Relaxed structures from a DFT study of Cd on Si's site in Si2CN4 (Aea2)

They can include metastable forms and reference structures, such as a clean host or a free molecule. Learned potentials proposed many of the starting structures, and made any amorphous part.

A periodic cell (C12CdN48Si23, net moment 2 μB), relaxed in HSE06 with forces of up to 0.24 eV/Å left:
84
Lattice="10.9346 0 0 5.4673 -6.963 -7.2743 5.4673 6.963 -7.2743" pbc="T T T"
C 16.378 0.027 -14.369
C 10.769 -0.264 -13.748
N 10.557 0.811 -13.253
N 13.826 -1.113 -11.977
N 19.357 -1.181 -11.88
C 19.078 -0.016 -11.894
C 13.696 0.073 -11.911
N 18.764 1.14 -11.851
N 13.579 1.268 -11.801
Si 7.696 -4.186 -9.788
Si 13.177 -4.089 -9.718
Si 10.419 -2.796 -9.73
Si 15.936 -2.841 -9.73
Si 16.921 2.783 -9.722
Si 11.485 2.856 -9.709
Si 8.697 4.096 -9.68
Si 14.246 4.21 -9.669
N 10.721 -1.147 -9.487
C 10.949 0.031 -9.515
C 16.414 -0.03 -9.47
N 11.177 1.209 -9.486
N 16.49 1.168 -9.505
N 16.328 -1.222 -9.376
N 17.093 -3.925 -9.219
N 11.664 -3.721 -8.966
N 8.914 -3.212 -8.989
N 14.398 -3.149 -8.958
N 12.987 3.257 -8.964
N 10.236 3.779 -8.961
N 15.743 3.769 -8.952
N 7.504 3.098 -8.949
Cd 5.761 -4.798 -7.392
Si 11.493 -4.131 -7.306
Si 8.778 -2.825 -7.327
Si 14.131 -2.718 -7.315
Si 7.691 2.754 -7.277
Si 13.146 2.896 -7.292
Si 15.94 4.084 -7.276
Si 10.392 4.167 -7.296
N 13.641 -1.126 -7.154
N 11.098 -5.751 -7.084
C 13.587 0.074 -7.117
N 10.714 5.81 -7.063
N 8.253 -1.259 -7.015
C 8.203 -0.055 -7.048
N 8.154 1.138 -7.025
N 13.519 1.262 -7.037
N 5.585 5.612 -6.951
N 8.877 3.786 -6.555
N 14.394 3.818 -6.562
N 7.672 -3.864 -6.491
N 13.009 -3.779 -6.535
N 10.284 -3.155 -6.544
N 15.633 -2.939 -6.469
N 6.16 3.015 -6.54
N 11.634 3.243 -6.548
Si 13.112 -4.173 -4.852
Si 10.428 -2.754 -4.86
Si 11.487 2.883 -4.865
Si 8.749 4.206 -4.891
Si 14.247 4.159 -4.892
Si 7.713 -4.075 -4.781
Si 4.885 -2.772 -4.77
Si 6.048 2.812 -4.845
N 10.822 -1.128 -4.673
C 10.941 0.068 -4.681
N 11.056 1.258 -4.652
N 5.122 -1.129 -4.494
C 5.454 0.027 -4.523
N 5.778 1.174 -4.495
N 13.053 3.16 -4.194
N 10.268 3.891 -4.163
N 6.179 -3.686 -4.103
N 11.616 -3.744 -4.108
N 3.412 -3.272 -4.062
N 8.919 -3.073 -4.077
N 7.548 3.241 -4.115
N 4.821 3.783 -4.129
N 2.697 1.15 -2.256
N 2.81 -1.248 -2.178
C 2.753 -0.048 -2.243
C 8.272 0.061 -2.166
N 8.068 1.241 -2.19
N 8.481 -1.117 -2.088

A periodic cell (C12CdN48Si23, charge +3, net moment 1 μB), relaxed in HSE06 with forces of up to 0.19 eV/Å left:
84
Lattice="10.9346 0 0 5.4673 -6.963 -7.2743 5.4673 6.963 -7.2743" pbc="T T T"
C 16.359 0.071 -14.345
N 18.877 1.24 -11.973
C 19.143 0.075 -11.929
N 13.674 -1.246 -11.849
N 19.44 -1.09 -11.841
Si 13.166 2.577 -11.616
C 13.624 -0.119 -11.485
N 11.546 2.984 -11.368
N 13.557 1.041 -11.121
Si 7.692 -4.116 -9.795
Si 10.416 -2.908 -9.799
Si 16.894 2.869 -9.78
Si 13.182 -4.141 -9.699
Si 15.841 -2.709 -9.749
Si 11.36 2.777 -9.652
Si 8.693 4.178 -9.742
Si 14.139 4.199 -9.688
C 16.461 0.044 -9.504
N 16.59 1.23 -9.527
N 16.34 -1.152 -9.438
N 11.009 1.058 -9.321
N 17.043 -3.829 -9.109
C 10.727 -0.068 -9.132
N 11.631 -3.802 -9.003
N 8.894 -3.182 -9.017
N 14.341 -3.075 -8.98
N 12.907 3.184 -8.986
N 7.442 3.259 -8.988
N 15.651 3.779 -8.98
N 10.407 -1.272 -8.925
N 10.171 3.753 -8.947
Si 9.275 -2.137 -7.715
Cd 15.968 -4.997 -7.546
Si 11.453 -4.096 -7.3
Si 14.198 -2.703 -7.273
Si 7.638 2.88 -7.332
Si 13.085 2.872 -7.28
Si 15.827 3.996 -7.309
Si 10.353 4.211 -7.292
C 16.267 6.871 -7.194
N 13.782 -1.092 -7.051
C 8.066 0.061 -7.056
N 8.015 1.242 -7.063
N 16.23 5.727 -7.13
N 10.733 5.849 -7.105
N 11.01 -5.695 -6.984
N 8.136 -1.16 -7.013
C 13.64 0.093 -7.039
N 13.483 1.28 -6.985
N 8.237 -5.713 -6.942
N 12.956 -3.709 -6.581
N 10.229 -3.033 -6.612
N 11.574 3.249 -6.552
N 8.834 3.84 -6.554
N 14.315 3.869 -6.568
N 15.655 -3.163 -6.535
N 6.128 3.133 -6.538
N 7.935 -4.941 -6.231
Si 13.095 -4.068 -4.906
Si 4.931 -2.871 -4.899
Si 10.323 -2.72 -4.906
Si 5.994 2.717 -4.863
Si 11.458 2.885 -4.876
Si 8.687 4.09 -4.87
Si 14.204 4.239 -4.888
N 10.522 -1.074 -4.621
C 5.495 -0.086 -4.589
C 10.828 0.09 -4.627
N 5.557 1.121 -4.575
N 11.108 1.254 -4.58
N 5.44 -1.284 -4.543
N 11.566 -3.675 -4.169
N 12.989 3.267 -4.172
N 4.822 3.824 -4.185
N 3.408 -3.176 -4.115
N 8.828 -3.178 -4.1
N 7.521 3.072 -4.121
N 10.219 3.85 -4.136
C 2.725 0.028 -2.32
N 2.504 1.208 -2.346
N 2.934 -1.142 -2.207
N 8.297 -1.138 -2.169
C 8.257 0.054 -2.117
N 8.273 1.26 -1.974

A periodic cell (C12CdN48Si23, charge +2), relaxed in DD-RSH-CAM with forces of up to 0.32 eV/Å left:
84
Lattice="10.9346 0 0 5.4673 -6.963 -7.2743 5.4673 6.963 -7.2743" pbc="T T T"
C 16.349 0.078 -14.356
C 19.149 0.058 -11.962
N 18.888 1.218 -11.97
N 19.442 -1.102 -11.921
N 13.736 -1.221 -11.837
Si 13.144 2.605 -11.583
C 13.62 -0.103 -11.503
N 11.543 3.049 -11.327
N 13.481 1.05 -11.161
Si 7.649 -4.105 -9.761
Si 10.421 -2.91 -9.79
Si 16.892 2.822 -9.764
Si 13.181 -4.139 -9.696
Si 15.915 -2.815 -9.719
Si 8.667 4.2 -9.708
Si 14.151 4.183 -9.666
Si 11.343 2.804 -9.625
N 16.244 -1.165 -9.513
C 16.417 0.009 -9.544
N 16.59 1.194 -9.54
N 10.983 1.078 -9.323
N 17.085 -3.848 -9.12
C 10.729 -0.048 -9.144
N 11.649 -3.77 -8.986
N 8.916 -3.166 -9.022
N 12.898 3.184 -8.973
N 7.43 3.262 -8.966
N 15.648 3.731 -8.963
N 14.387 -3.177 -8.943
N 10.434 -1.253 -8.944
N 10.154 3.766 -8.915
Si 9.307 -2.127 -7.732
Cd 16.132 -4.928 -7.568
Si 11.451 -4.09 -7.294
Si 14.198 -2.744 -7.263
Si 13.077 2.842 -7.273
Si 7.64 2.906 -7.315
Si 15.818 3.987 -7.305
Si 10.358 4.218 -7.266
C 16.227 6.866 -7.175
N 13.75 -1.122 -7.132
C 8.112 0.104 -7.066
C 13.605 0.054 -7.1
N 8.006 1.272 -7.055
N 16.161 5.729 -7.148
N 10.716 5.863 -7.097
N 11.011 -5.696 -7.018
N 8.226 -1.103 -7.031
N 13.437 1.234 -7.041
N 8.217 -5.615 -6.943
N 12.937 -3.712 -6.552
N 10.231 -3.03 -6.601
N 14.324 3.802 -6.556
N 15.611 -3.162 -6.462
N 6.143 3.178 -6.525
N 11.585 3.258 -6.538
N 8.841 3.851 -6.531
N 7.921 -4.875 -6.222
Si 13.096 -4.088 -4.886
Si 4.885 -2.845 -4.856
Si 10.338 -2.731 -4.891
Si 6.007 2.749 -4.862
Si 11.467 2.876 -4.856
Si 14.202 4.21 -4.887
Si 8.714 4.106 -4.847
C 10.855 0.067 -4.651
N 11.131 1.221 -4.666
N 10.557 -1.094 -4.6
C 5.479 -0.056 -4.594
N 5.624 1.134 -4.627
N 5.344 -1.238 -4.511
N 11.566 -3.701 -4.151
N 12.996 3.265 -4.164
N 4.821 3.817 -4.17
N 3.384 -3.192 -4.065
N 8.842 -3.195 -4.075
N 7.512 3.13 -4.105
N 10.221 3.817 -4.134
N 2.669 1.232 -2.379
C 2.78 0.051 -2.32
N 8.335 -1.167 -2.151
N 2.892 -1.132 -2.19
C 8.209 0.017 -2.161
N 8.117 1.204 -2.092

A periodic cell (C12CdN48Si23, charge +1, net moment 1 μB), relaxed in DD-RSH-CAM with forces of up to 0.10 eV/Å left:
84
Lattice="10.9346 0 0 5.4673 -6.963 -7.2743 5.4673 6.963 -7.2743" pbc="T T T"
C 21.708 -0.095 -14.429
C 16.336 0.075 -14.357
C 19.152 0.058 -11.957
N 18.891 1.218 -11.954
N 19.444 -1.102 -11.924
N 13.717 -1.224 -11.816
Si 13.141 2.616 -11.798
C 13.609 -0.076 -11.554
N 11.556 3.081 -11.324
N 13.469 1.073 -11.226
Si 7.664 -4.131 -9.76
Si 10.427 -2.906 -9.784
Si 16.897 2.803 -9.762
Si 13.179 -4.16 -9.702
Si 15.911 -2.843 -9.718
Si 14.147 4.141 -9.682
Si 8.678 4.187 -9.694
Si 11.38 2.797 -9.643
N 16.249 -1.189 -9.49
C 16.422 -0.015 -9.536
N 16.604 1.169 -9.542
N 11.003 1.062 -9.34
N 17.087 -3.879 -9.154
C 10.736 -0.06 -9.152
N 11.65 -3.774 -8.984
N 8.922 -3.177 -9.026
N 7.436 3.241 -8.962
N 15.652 3.706 -8.962
N 14.384 -3.201 -8.946
N 10.426 -1.261 -8.945
N 12.904 3.177 -8.943
N 10.168 3.74 -8.914
Si 9.291 -2.161 -7.718
Cd 16.346 -4.881 -7.446
Si 11.451 -4.097 -7.29
Si 14.199 -2.763 -7.27
Si 13.076 2.835 -7.26
Si 7.645 2.906 -7.305
Si 15.818 3.991 -7.31
Si 10.364 4.211 -7.268
N 13.739 -1.133 -7.164
N 16.154 5.73 -7.156
C 13.599 0.043 -7.102
C 8.112 0.099 -7.063
N 10.715 5.857 -7.104
N 11.021 -5.703 -7.02
N 8.223 -1.107 -7.036
N 13.435 1.223 -7.011
N 8.003 1.268 -7.042
N 8.048 -5.51 -6.795
N 10.257 -3.016 -6.598
N 12.942 -3.723 -6.547
N 15.606 -3.138 -6.45
N 6.144 3.186 -6.524
N 11.588 3.258 -6.524
N 8.847 3.846 -6.53
N 14.332 3.791 -6.547
N 7.707 -4.51 -6.309
Si 13.1 -4.086 -4.88
Si 10.33 -2.741 -4.88
Si 6.014 2.762 -4.861
Si 14.207 4.206 -4.882
Si 4.891 -2.839 -4.841
Si 11.467 2.876 -4.845
Si 8.708 4.134 -4.843
N 11.132 1.219 -4.662
N 10.577 -1.101 -4.591
C 5.461 -0.038 -4.592
C 10.864 0.062 -4.642
N 5.61 1.151 -4.64
N 5.319 -1.216 -4.497
N 13.004 3.261 -4.163
N 4.828 3.826 -4.167
N 11.571 -3.709 -4.146
N 3.384 -3.189 -4.057
N 8.845 -3.202 -4.08
N 7.519 3.125 -4.109
N 10.218 3.818 -4.136
N 2.702 1.208 -2.431
C 2.802 0.033 -2.306
C 8.199 -0.015 -2.176
N 2.906 -1.151 -2.141
N 8.351 -1.196 -2.147
N 8.068 1.17 -2.136

A periodic cell (C12CdN48Si23, charge -1, net moment 1 μB), relaxed in DD-RSH-CAM with forces of up to 0.11 eV/Å left:
84
Lattice="10.9346 0 0 5.4673 -6.963 -7.2743 5.4673 6.963 -7.2743" pbc="T T T"
C 16.382 0.036 -14.386
C 10.803 -0.343 -13.815
N 10.595 0.719 -13.338
N 19.36 -1.171 -11.939
N 13.853 -1.111 -11.948
C 19.11 -0.003 -11.941
C 13.693 0.067 -11.93
N 18.823 1.151 -11.892
N 13.55 1.255 -11.873
Si 7.69 -4.164 -9.769
Si 13.181 -4.095 -9.694
Si 15.922 -2.851 -9.721
Si 10.427 -2.792 -9.732
Si 16.935 2.784 -9.716
Si 11.465 2.87 -9.715
Si 8.7 4.124 -9.675
Si 14.241 4.19 -9.656
N 16.281 -1.207 -9.476
N 10.716 -1.134 -9.521
C 10.944 0.038 -9.546
C 16.434 -0.031 -9.519
N 11.169 1.209 -9.522
N 16.585 1.154 -9.519
N 17.103 -3.889 -9.193
N 11.666 -3.712 -8.954
N 8.93 -3.206 -8.972
N 14.405 -3.174 -8.936
N 7.494 3.151 -8.927
N 12.962 3.27 -8.949
N 15.716 3.701 -8.934
N 10.219 3.765 -8.932
Cd 5.662 -4.654 -7.298
Si 11.503 -4.116 -7.289
Si 8.8 -2.802 -7.318
Si 14.185 -2.712 -7.267
Si 7.689 2.769 -7.27
Si 13.126 2.868 -7.285
Si 15.936 4.019 -7.264
Si 10.386 4.176 -7.279
N 13.545 -1.134 -7.244
C 13.507 0.05 -7.171
N 11.12 -5.754 -7.102
C 8.25 -0.028 -7.082
N 8.174 1.155 -7.073
N 13.441 1.237 -7.069
N 10.702 5.827 -7.084
N 8.336 -1.22 -7.044
N 5.605 5.528 -7.003
N 7.662 -3.788 -6.467
N 12.991 -3.753 -6.522
N 10.279 -3.168 -6.528
N 6.167 2.979 -6.513
N 11.632 3.265 -6.526
N 8.876 3.786 -6.534
N 14.393 3.761 -6.548
N 15.614 -2.868 -6.446
Si 13.138 -4.151 -4.856
Si 11.484 2.875 -4.854
Si 8.737 4.198 -4.872
Si 14.244 4.157 -4.892
Si 7.699 -4.075 -4.765
Si 10.427 -2.776 -4.847
Si 4.875 -2.735 -4.819
Si 6.041 2.782 -4.82
N 10.78 -1.135 -4.663
C 10.95 0.047 -4.686
N 11.114 1.225 -4.677
C 5.455 0.019 -4.415
N 5.765 1.171 -4.441
N 5.154 -1.126 -4.317
N 13.038 3.189 -4.173
N 6.176 -3.67 -4.097
N 11.633 -3.742 -4.096
N 8.93 -3.12 -4.051
N 7.533 3.249 -4.088
N 4.81 3.773 -4.122
N 10.242 3.838 -4.145
N 3.415 -3.248 -4.042
N 2.673 1.164 -2.276
N 2.846 -1.213 -2.165
C 2.758 -0.024 -2.243
C 8.274 0.047 -2.181
N 8.054 1.218 -2.202
N 8.5 -1.123 -2.117

A periodic cell (C12CdN48Si23, charge -2), relaxed in DD-RSH-CAM with forces of up to 0.11 eV/Å left:
84
Lattice="10.9346 0 0 5.4673 -6.963 -7.2743 5.4673 6.963 -7.2743" pbc="T T T"
C 16.385 0.058 -14.379
C 10.627 -0.296 -13.993
N 21.19 0.783 -13.711
N 19.373 -1.158 -11.943
N 13.854 -1.108 -11.922
C 19.119 0.009 -11.932
N 18.826 1.161 -11.86
C 13.654 0.069 -11.847
N 13.455 1.236 -11.719
Si 7.702 -4.152 -9.77
Si 13.188 -4.091 -9.694
Si 15.923 -2.851 -9.723
Si 10.424 -2.792 -9.712
Si 16.945 2.792 -9.714
Si 11.474 2.877 -9.723
Si 8.71 4.129 -9.666
Si 14.245 4.185 -9.672
N 16.275 -1.2 -9.479
N 10.731 -1.129 -9.539
C 10.942 0.045 -9.539
C 16.434 -0.025 -9.52
N 11.149 1.22 -9.497
N 16.591 1.16 -9.519
N 17.107 -3.885 -9.225
N 8.937 -3.219 -8.962
N 11.678 -3.708 -8.948
N 14.408 -3.166 -8.933
N 7.503 3.152 -8.923
N 12.966 3.279 -8.945
N 15.722 3.705 -8.933
N 10.23 3.778 -8.927
Si 11.511 -4.087 -7.275
Si 8.772 -2.872 -7.268
Si 14.189 -2.701 -7.262
N 13.511 -1.129 -7.276
Si 7.706 2.761 -7.263
Si 13.126 2.878 -7.284
Si 15.944 4.033 -7.263
Si 10.387 4.193 -7.275
Cd 5.81 -4.524 -7.23
C 13.485 0.053 -7.186
N 11.124 -5.732 -7.091
N 8.43 -1.202 -7.112
C 8.303 -0.024 -7.103
N 8.198 1.167 -7.054
N 13.432 1.241 -7.067
N 10.71 5.846 -7.084
N 5.588 5.547 -6.961
N 7.712 -3.827 -6.452
N 13.01 -3.752 -6.517
N 10.331 -3.107 -6.527
N 6.178 2.996 -6.514
N 11.636 3.284 -6.522
N 8.878 3.804 -6.532
N 14.4 3.767 -6.548
N 15.606 -2.788 -6.432
Si 13.155 -4.14 -4.852
Si 8.738 4.221 -4.869
Si 14.255 4.166 -4.892
Si 7.707 -4.073 -4.832
Si 10.437 -2.764 -4.847
Si 4.893 -2.712 -4.81
Si 6.045 2.8 -4.819
Si 11.491 2.889 -4.85
C 10.957 0.06 -4.665
N 11.123 1.239 -4.684
N 10.787 -1.121 -4.608
C 5.459 0.036 -4.398
N 5.758 1.19 -4.448
N 5.166 -1.108 -4.274
N 13.049 3.201 -4.179
N 6.179 -3.664 -4.097
N 11.65 -3.731 -4.093
N 8.944 -3.129 -4.057
N 7.541 3.251 -4.091
N 4.813 3.781 -4.112
N 10.246 3.851 -4.149
N 3.427 -3.237 -4.033
C 2.759 -0.022 -2.255
N 2.675 1.162 -2.321
N 2.844 -1.211 -2.151
C 8.277 0.047 -2.19
N 8.046 1.215 -2.222
N 8.507 -1.123 -2.124

A periodic cell (C12CdN48Si23, charge -3, net moment 1 μB), relaxed in DD-RSH-CAM with forces of up to 0.13 eV/Å left:
84
Lattice="10.9346 0 0 5.4673 -6.963 -7.2743 5.4673 6.963 -7.2743" pbc="T T T"
C 10.704 -0.253 -13.867
N 10.47 0.818 -13.44
N 19.359 -1.174 -11.978
N 13.838 -1.091 -11.904
C 19.096 -0.009 -11.945
C 13.679 0.098 -11.872
N 18.807 1.143 -11.851
N 13.517 1.276 -11.781
Si 7.698 -4.156 -9.776
Si 13.157 -4.194 -9.684
Si 15.901 -2.862 -9.731
Si 10.416 -2.791 -9.739
Si 16.907 2.813 -9.707
Si 11.459 2.856 -9.747
Si 8.707 4.111 -9.686
N 10.639 -1.117 -9.599
C 10.924 0.037 -9.594
Si 14.165 4.231 -9.646
N 16.219 -1.185 -9.48
C 16.373 -0.007 -9.499
N 11.203 1.194 -9.549
N 16.519 1.183 -9.472
N 17.107 -3.871 -9.226
N 11.674 -3.639 -8.98
N 8.93 -3.217 -8.981
N 12.957 3.223 -8.953
N 10.198 3.697 -8.957
N 15.691 3.785 -8.952
N 14.404 -3.243 -8.946
N 7.478 3.169 -8.937
N 11.265 5.748 -7.529
N 13.489 -1.154 -7.357
Si 10.524 4.298 -7.362
N 11.33 -5.869 -7.336
Si 11.534 -4.223 -7.345
Si 8.806 -2.86 -7.284
Si 14.16 -2.738 -7.289
Si 7.762 2.829 -7.276
Si 13.125 2.843 -7.283
Si 15.939 4.068 -7.273
Cd 5.802 -4.504 -7.237
C 13.486 0.024 -7.223
N 8.565 -1.149 -7.142
C 8.385 0.024 -7.118
N 8.229 1.214 -7.061
N 13.465 1.21 -7.061
N 5.53 5.602 -7.007
N 14.407 3.738 -6.56
N 8.942 3.907 -6.577
N 12.995 -3.762 -6.519
N 7.675 -3.717 -6.455
N 10.334 -3.227 -6.538
N 15.58 -2.779 -6.453
N 6.216 3.062 -6.536
N 11.635 3.233 -6.534
Si 13.128 -4.155 -4.866
Si 10.432 -2.792 -4.875
Si 11.482 2.876 -4.868
Si 14.249 4.147 -4.908
Si 8.754 4.234 -4.892
Si 7.701 -4.024 -4.845
Si 4.87 -2.713 -4.829
Si 6.067 2.809 -4.848
N 10.816 -1.143 -4.68
C 10.958 0.044 -4.687
N 11.106 1.225 -4.661
C 5.439 0.038 -4.452
N 5.737 1.188 -4.545
N 5.138 -1.102 -4.301
N 13.045 3.183 -4.188
N 10.257 3.861 -4.161
N 6.167 -3.655 -4.111
N 11.627 -3.749 -4.088
N 3.405 -3.246 -4.057
N 7.572 3.208 -4.111
N 4.818 3.777 -4.14
N 8.918 -3.048 -4.045
C 2.766 -0.029 -2.257
N 2.653 1.154 -2.318
N 2.87 -1.217 -2.169
N 7.901 1.115 -2.127
N 8.107 -1.142 -1.908
C 7.503 0.028 -1.605
C 6.256 -0.04 -0.529

A periodic cell (C12CdN48Si23, charge -4), relaxed in DD-RSH-CAM:
84
Lattice="10.9346 0 0 5.4673 -6.963 -7.2743 5.4673 6.963 -7.2743" pbc="T T T"
C 10.712 -0.265 -13.846
N 10.483 0.813 -13.432
N 19.348 -1.179 -11.984
C 19.093 -0.012 -11.953
N 13.853 -1.092 -11.905
C 13.683 0.097 -11.877
N 18.814 1.141 -11.854
N 13.509 1.272 -11.789
Si 7.688 -4.156 -9.774
Si 13.156 -4.207 -9.675
Si 15.893 -2.861 -9.734
Si 10.411 -2.794 -9.736
Si 16.892 2.83 -9.7
Si 11.474 2.857 -9.744
Si 8.713 4.104 -9.686
N 10.605 -1.116 -9.612
C 10.888 0.039 -9.61
N 11.157 1.196 -9.568
Si 14.132 4.343 -9.617
N 16.236 -1.184 -9.492
C 16.383 -0.004 -9.507
N 16.528 1.185 -9.477
N 17.101 -3.866 -9.221
N 11.673 -3.614 -8.976
N 8.922 -3.224 -8.979
N 14.398 -3.214 -8.95
N 12.976 3.164 -8.978
N 10.203 3.701 -8.961
N 7.48 3.169 -8.938
N 15.687 3.789 -8.948
N 11.263 5.761 -7.519
Si 11.539 -4.238 -7.354
Si 10.542 4.315 -7.37
N 11.331 -5.872 -7.336
Si 8.811 -2.872 -7.278
Si 14.158 -2.738 -7.289
N 13.49 -1.154 -7.336
Si 7.761 2.829 -7.275
Si 13.123 2.842 -7.309
Si 15.929 4.06 -7.28
Cd 5.798 -4.504 -7.234
C 13.483 0.024 -7.199
N 8.564 -1.155 -7.146
C 8.385 0.018 -7.122
N 8.228 1.208 -7.067
N 13.456 1.208 -7.028
N 5.542 5.581 -6.956
N 14.404 3.721 -6.557
N 8.945 3.904 -6.583
N 12.997 -3.76 -6.516
N 10.333 -3.237 -6.533
N 15.58 -2.783 -6.452
N 6.213 3.053 -6.537
N 11.637 3.231 -6.54
N 7.673 -3.718 -6.449
Si 13.123 -4.154 -4.866
Si 10.416 -2.798 -4.866
Si 11.48 2.87 -4.878
Si 14.245 4.14 -4.915
Si 8.753 4.23 -4.897
Si 7.711 -4.012 -4.832
Si 4.872 -2.715 -4.827
Si 6.069 2.814 -4.846
N 10.833 -1.148 -4.708
C 10.961 0.038 -4.695
N 11.107 1.222 -4.661
N 5.727 1.193 -4.551
C 5.436 0.042 -4.455
N 5.13 -1.098 -4.311
N 13.04 3.181 -4.186
N 10.257 3.856 -4.165
N 6.165 -3.655 -4.113
N 11.626 -3.749 -4.085
N 3.404 -3.246 -4.059
N 7.568 3.218 -4.113
N 4.811 3.774 -4.139
N 8.916 -3.05 -4.035
C 2.758 -0.033 -2.259
N 2.638 1.15 -2.317
N 2.866 -1.221 -2.174
N 7.885 1.158 -2.084
N 8.183 -1.121 -1.921
C 7.567 -0.009 -1.613
C 6.296 -0.04 -0.543

A periodic cell (C12CdN48Si23, charge -1, net moment 1 μB), relaxed in DD-RSH-CAM:
84
Lattice="10.9346 0 0 5.4673 -6.963 -7.2743 5.4673 6.963 -7.2743" pbc="T T T"
C 16.384 0.063 -14.365
C 21.566 -0.339 -14.153
N 19.397 -1.145 -11.971
N 13.81 -1.122 -11.941
C 19.136 0.02 -11.939
N 18.88 1.18 -11.877
C 13.636 0.058 -11.842
N 13.437 1.224 -11.705
Si 7.709 -4.158 -9.768
Si 13.189 -4.095 -9.681
Si 15.922 -2.86 -9.725
Si 10.426 -2.782 -9.698
Si 16.96 2.767 -9.729
Si 11.464 2.879 -9.715
Si 8.706 4.138 -9.655
Si 14.234 4.183 -9.678
N 16.288 -1.216 -9.464
N 10.729 -1.123 -9.521
C 16.451 -0.043 -9.513
C 10.938 0.051 -9.518
N 16.613 1.142 -9.519
N 11.143 1.226 -9.481
N 17.101 -3.913 -9.236
N 8.935 -3.214 -8.957
N 11.677 -3.71 -8.944
N 14.411 -3.171 -8.926
N 7.499 3.152 -8.915
N 12.959 3.288 -8.942
N 15.712 3.665 -8.943
N 10.228 3.787 -8.921
Si 11.509 -4.086 -7.269
Si 8.779 -2.869 -7.262
Si 14.182 -2.691 -7.261
N 13.525 -1.114 -7.272
Si 7.722 2.759 -7.26
Si 13.113 2.879 -7.284
Si 15.912 3.91 -7.288
Si 10.389 4.204 -7.271
Cd 5.845 -4.427 -7.22
C 13.501 0.067 -7.181
N 5.601 5.543 -7.214
N 11.131 -5.729 -7.073
N 8.412 -1.207 -7.095
C 8.274 -0.031 -7.084
N 13.459 1.257 -7.062
N 10.703 5.853 -7.071
N 8.15 1.159 -7.031
N 15.704 -6.222 -6.583
N 13.01 -3.746 -6.517
N 10.334 -3.097 -6.525
N 6.197 3.053 -6.484
N 11.637 3.291 -6.517
N 8.882 3.801 -6.527
N 14.4 3.78 -6.543
N 7.734 -3.846 -6.441
N 15.594 -2.797 -6.414
Si 13.158 -4.12 -4.852
Si 8.739 4.212 -4.863
Si 14.251 4.17 -4.875
Si 7.71 -4.08 -4.817
Si 10.439 -2.758 -4.845
Si 4.89 -2.703 -4.79
Si 6.046 2.807 -4.788
Si 11.49 2.886 -4.846
C 10.96 0.059 -4.655
N 11.128 1.237 -4.684
N 10.79 -1.121 -4.585
N 5.733 1.201 -4.46
C 5.453 0.043 -4.394
N 5.178 -1.104 -4.26
N 13.049 3.206 -4.174
N 6.171 -3.676 -4.095
N 11.65 -3.737 -4.095
N 8.943 -3.129 -4.055
N 7.547 3.241 -4.078
N 4.82 3.809 -4.108
N 10.246 3.853 -4.148
N 3.421 -3.22 -4.023
N 2.689 1.163 -2.321
C 2.763 -0.021 -2.246
C 8.291 0.041 -2.175
N 8.048 1.205 -2.204
N 2.828 -1.21 -2.124
N 8.554 -1.125 -2.091

A periodic cell (C12CdN48Si23, net moment 2 μB), relaxed in DD-RSH-CAM with forces of up to 0.18 eV/Å left:
84
Lattice="10.9346 0 0 5.4673 -6.963 -7.2743 5.4673 6.963 -7.2743" pbc="T T T"
C 16.382 0.025 -14.373
C 10.769 -0.315 -13.791
N 10.578 0.76 -13.323
N 19.361 -1.165 -11.928
N 13.826 -1.123 -11.934
C 19.105 -0.001 -11.929
C 13.683 0.056 -11.941
N 13.553 1.246 -11.914
N 18.816 1.155 -11.881
Si 7.695 -4.143 -9.773
Si 13.175 -4.111 -9.715
Si 10.435 -2.8 -9.726
Si 15.907 -2.821 -9.737
Si 11.476 2.844 -9.686
Si 16.933 2.8 -9.712
Si 8.706 4.129 -9.666
Si 14.241 4.192 -9.655
N 10.743 -1.152 -9.497
C 10.955 0.021 -9.524
C 16.411 -0.012 -9.496
N 11.171 1.194 -9.5
N 16.592 1.165 -9.523
N 16.224 -1.185 -9.417
N 17.11 -3.828 -9.191
N 8.939 -3.21 -8.967
N 11.673 -3.727 -8.947
N 14.391 -3.174 -8.947
N 7.496 3.164 -8.932
N 12.97 3.266 -8.942
N 15.718 3.715 -8.929
N 10.229 3.768 -8.936
Cd 5.78 -4.786 -7.402
Si 11.492 -4.138 -7.287
Si 8.811 -2.793 -7.315
Si 14.111 -2.723 -7.315
Si 7.686 2.773 -7.275
Si 13.125 2.883 -7.277
Si 15.924 4.032 -7.258
Si 10.381 4.172 -7.275
N 13.683 -1.121 -7.171
N 11.123 -5.764 -7.084
C 8.235 -0.028 -7.079
C 13.568 0.065 -7.136
N 8.145 1.153 -7.083
N 13.441 1.239 -7.062
N 10.697 5.819 -7.077
N 8.327 -1.22 -7.027
N 5.557 5.555 -6.973
N 7.656 -3.771 -6.465
N 12.996 -3.761 -6.517
N 10.289 -3.17 -6.521
N 6.165 2.993 -6.523
N 11.629 3.263 -6.528
N 8.872 3.78 -6.538
N 14.387 3.769 -6.541
N 15.577 -3.01 -6.43
Si 11.481 2.881 -4.853
Si 8.733 4.196 -4.88
Si 14.242 4.162 -4.885
Si 13.127 -4.159 -4.84
Si 7.715 -4.085 -4.766
Si 10.427 -2.762 -4.841
Si 6.034 2.807 -4.833
Si 4.903 -2.769 -4.748
N 10.767 -1.122 -4.664
C 10.941 0.06 -4.677
N 11.112 1.237 -4.656
N 5.205 -1.136 -4.568
C 5.473 0.027 -4.538
N 5.739 1.181 -4.461
N 13.036 3.192 -4.172
N 10.241 3.855 -4.151
N 6.189 -3.691 -4.074
N 11.637 -3.728 -4.093
N 8.929 -3.118 -4.051
N 7.531 3.238 -4.103
N 4.808 3.777 -4.116
N 3.425 -3.253 -4.044
N 2.895 -1.194 -2.211
C 2.757 -0.008 -2.242
C 8.264 0.043 -2.184
N 2.621 1.177 -2.226
N 8.065 1.218 -2.204
N 8.469 -1.129 -2.12
